Computed values

TlHfO2F [Pnma] was studied in r²SCAN+rVV10, where its cell volume per atom equals 15.4 Å^3/atom.

wurtzite HgS [P63mc] was studied in r2SCAN meta-GGA, where its cell volume per atom equals 26.2 Å^3/atom. Experimentally, HgS (F-43m) has a volume of 25.05 Å³/atom (diffraction).

Within r2SCAN meta-GGA, La2CoNiI [P-6m2] is found to have a cell volume per atom of 26.0 Å^3/atom.

Within r²SCAN+U, NiFeO(AsO4) [P-1] is found to have a cell volume per atom of 11.0 Å^3/atom.

Within r2SCAN meta-GGA, Cs2CdGeBr6 [P4mm] is found to have a cell volume per atom of 34.6 Å^3/atom.

Cs2Hg3Ge2Te8 [C2] was studied in r²SCAN+rVV10, where its cell volume per atom equals 39.1 Å^3/atom.

LiSrMgN2 [P3m1] was studied in r²SCAN+rVV10, where its cell volume per atom equals 13.7 Å^3/atom.

Within r2SCAN meta-GGA, Li5CuTl2Pb [Cmmm] is found to have a cell volume per atom of 19.0 Å^3/atom.